1. Mo2Se3Te (P3m1), +1.6% (0001) biaxial strain: HSE06@PBE calculated minimum vertical band gap 1.437 eV [experiment: Mo2Se3Te (alloy, P63/mmc): optical gap 1.42 eV (1 layer, photoluminescence peak)]
2. 15R-SiC: PET-OMAD-S (machine-learned potential) ΔHf -0.27 eV/atom [experiment: formation enthalpy -65.6 kJ/mol, or -0.34 eV/atom (15R, 298 K)]